rhombohedral GeAs2Te4 (R-3m, #166) by r2SCAN+D4 -> calculated band gap 0.3 eV
CaZrN2 (R-3m) by r2SCANh -> net magnetic moment μ 0.0 μ_B/atom
Sc2Ni2Sn (P4/mbm), (100) surface, no spin by r2SCAN meta-GGA -> surface energy γ 1.5 J/m2
CaMg30TiO32 (P4/mmm) by r2SCAN+U (remark: the magnetic order is undecided) -> maximum local magnetic moment 1.33 Bohr magnetons, magnetisation μ0M 0.04 T, FM stabilisation energy against the most favourable competing order 0.0 meV per magnetic atom
tetragonal BiGa7(BF4)8 (I-42m, #121) by HSE06 hybrid DFT -> calculated band gap 2.5 eV
orthorhombic Y2Ti3O9 (Pnma, #62) by r2SCAN meta-GGA -> net magnetic moment μ 0.0 μ_B/atom
cubic Ca4B6O13 (I-43m, #217) by a hybrid's calculation of manganese's light (HSE06 ΔSCF on r2SCAN+U's structure, scaled to measurement) -> Mn²⁺ emission energy 2.4 eV
(116) tetragonal HfIr2 surface (I4_1/amd, #141) by r2SCAN meta-GGA -> surface energy γ 2.6 J/m2
β-TeO3 by HSE06 hybrid DFT -> calculated minimum direct band gap 3.02 eV, calculated Eg (with SOC) 3.01 eV; vs experiment: optical gap = 3.1 eV (at an unstated temperature, by diffuse reflectance)
Mn2Al5 (P63/mmc) by r2SCAN meta-GGA -> B0 103 GPa
GaP, start: r²SCAN by GW (G0W0 from r2SCAN) -> calculated band gap 2.4 eV; vs experiment: band gap = 2.26 eV (zinc blende, indirect)
orthorhombic NbAsTe (Immm, #71) by r2SCAN meta-GGA -> mean atomic volume 21 Å^3/atom
Sr3Ge2N2 (P21/m) by r2SCAN meta-GGA -> G 33 GPa, tensile modulus 83 GPa
(10-11) trigonal La7Ti8MoSb8O48 surface (P312, #149) by r2SCAN meta-GGA (remark: may be polar) -> surface energy γ 0.9 J/m2
tetragonal CuInSiTe4 (I-4, #82) by r2SCAN meta-GGA -> G 18 GPa, tensile modulus 45 GPa
tetragonal Ti2Ta3Mo4 (I4/mmm, #139) by DFT-LDA -> enthalpy of formation -0.1 eV atom⁻¹